## AgCu2PTe4 (P1, triclinic)
PET-OMat-S (machine-learned potential) results
K0: 41 GPa

## ZrTa5B6 (C2/m, monoclinic), under biaxial strain of +2% in the (001) plane
r²SCAN results
longest Ta–X distance (X = first-shell neighbor): 2.358 Å
ε⊥ (normal to the (001) plane): -1.221 %

## copper zinc silicon selenide (Pmn2_1, orthorhombic), pressurized to 1.5 GPa
r²SCAN results
median energy of optical transitions: 5.178 eV

## Cs2SH2Br4 (I4/mmm, tetragonal)
HSE results
volume per atom: 33.8 Å³/atom

## 1T-tantalum disulfide
DFT-LDA results
volume per atom: 18.0 Å³/atom
experimental value: TaS2 (Fmm2): volume 35.06 Å³/atom (diffraction)

## CoNi5 (Cmmm, orthorhombic)
EAM (force field) results
volume per atom: 10.9 Å³/atom

## PdCrSe4 (P2/m, monoclinic), spins antiparallel between neighbouring (100) planes
mBEEF results
density of electronic states g(E) within roughly 0.4 eV on either side of the Fermi level: 0.385 states/eV per atom
largest single-site spin moment (m_max): 3.043 μ_B

## MnNiGe (P6_3/mmc, hexagonal), spiral magnetic structure, 90° turn angle
rVV10 results
remark: doubtful
energy relative to the ferromagnetically initialized state: 30.76 meV per Mn atom

## Ag5Ga2 (P-1)
GGA-PBEsol results
E_f: -0.04 eV per atom

## Mg2AlTaO6 (R3)
MACE-MPA-0 (machine-learned potential) results
G_VRH: 96.10 GPa
VRH Young's modulus: 244.5 GPa
single-crystal elastic constant C11: 325.7 GPa
single-crystal elastic constant C12: 122.0 GPa
single-crystal elastic constant C13: 103.0 GPa
single-crystal elastic constant C33: 303.0 GPa

## 1T-zirconium diselenide (P-3m1, trigonal), pressurized to 0.5 GPa
HSE06+D3(BJ) results
theoretical minimum vertical band gap: 1.526 eV
G_VRH: 34.36 GPa
VRH Young's modulus: 82.82 GPa
single-crystal elastic constant C11: 130.8 GPa
single-crystal elastic constant C12: 26.01 GPa
single-crystal elastic constant C13: 14.85 GPa
experimental value: ZrSe2 (P-3m1) at ambient pressure: smallest direct gap 1.61 eV

## ordered Hf0.5Ti0.5N (Pmmn, orthorhombic)
PET-OMat-S (machine-learned potential) results
K0: 251 GPa

## C5H3Cl2HgI2As (C2/c, monoclinic)
DFT-LDA results
theoretical electronic band gap: 1.53 eV

## VFe2Al (Fm-3m, cubic), under biaxial strain of +1% in the (001) plane, other dimensions fixed
PET-OMat-S (machine-learned potential) results
E_strained − E_unstrained: 3.634 meV per atom
average in-plane stress (tensile positive): 4.944 GPa

## AgGaP2Se6 (P-31c, trigonal), under biaxial strain of -1% in the (0001) plane
rev-vdW-DF2 results
theoretical minimum vertical band gap: 0.405 eV
experimental value: unstrained AgGaP2Se6 (α, orthorhombic, Pbca): band gap 2.6 eV

## Sc2PtAl4Sn2 (I4/mmm, tetragonal)
GGA-PBEsol results
density of electronic states g(E) within roughly 0.2 eV on either side of the Fermi level: 0.383 states/eV per atom

## TlRhSe2 (R-3m)
GGA-PBEsol results
remark: without LO-TO splitting
maximum zone-center phonon frequency (no LO-TO splitting): 225 cm-1

## YVOSe2 (C2/m), spins ferromagnetic
HSE results
largest single-site spin moment (m_max): 1.906 μ_B

## Ta2Au9Ni (P4/mmm)
r²SCAN results
volume per atom: 17.1 Å³/atom

## Ca3SnF2 (Cmcm), at 1 GPa
SG4 results
remark: doubtful
electron effective mass: 0.44 mₑ

## Cs2CuF4 (I4/mmm)
HSE results
largest single-site spin moment (m_max): 0.838 μ_B

## TiNb15 (Pm-3m, cubic), under biaxial strain of +1.6% in the (110) plane
r²SCAN results
density of electronic states g(E) within roughly 0.4 eV on either side of the Fermi level: 1.390 states/eV per atom
E_strained − E_unstrained: 3.794 meV per atom
average in-plane stress (tensile positive): 1.334 GPa

## Ag2FeCuP2O8 (P-4, tetragonal)
PBEsol+U results
net magnetic moment μ: 0.36 μB/atom

## SrCoIn (Pnma, orthorhombic), lattice fixed to that of SrIrIn
GGA-PBEsol results
elastic-constant Debye temperature TD: 209.8 K

## Cd2Hg3S2Se3 (Cm, monoclinic), under biaxial strain of -3.6% in the (100) plane
Stillinger-Weber (force field) results
volume per atom: 25.6 Å³/atom

## CaCoSb2 (P4/nmm, tetragonal), pressurized to 4 GPa
r²SCAN results
remark: doubtful
volume per atom: 21.9 Å³/atom

## MnPt3Ni4 (P4/mmm), +0.5% biaxial strain in the (001) plane
HSE12s results
remark: not the ground state
density of electronic states g(E) within roughly 0.2 eV on either side of the Fermi level: 0.297 states/eV per atom
spin polarisation of the electronic states near the Fermi level: -33.75 %
largest single-site spin moment (m_max): 4.069 μ_B

## CrFCl2 (Immm, orthorhombic)
evGW@r²SCAN results
theoretical electronic band gap: 5.66 eV

## CdSnSSe (Pmm2, orthorhombic), pressurized to 8 GPa
r²SCAN+rVV10 results
remark: doubtful
shortest S–neighbor distance in the first coordination shell: 2.571 Å

## BaCaPt (P4/nmm, tetragonal)
r²SCAN results
lowest zone-centre optic mode frequency (negative when imaginary): 36.03 cm-1

## plutonium disilicide (Cmmm, orthorhombic)
MS1 results
remark: doubtful: the average over energy may be far from the value at the Fermi level itself, and can even change the other way
density of electronic states g(E) within roughly 0.4 eV on either side of the Fermi level: 1.607 states/eV per atom

## In8Sb2AsP3 (Pm)
HSE results
density of electronic states g(E) within roughly 0.4 eV on either side of the Fermi level: 0.280 states/eV per atom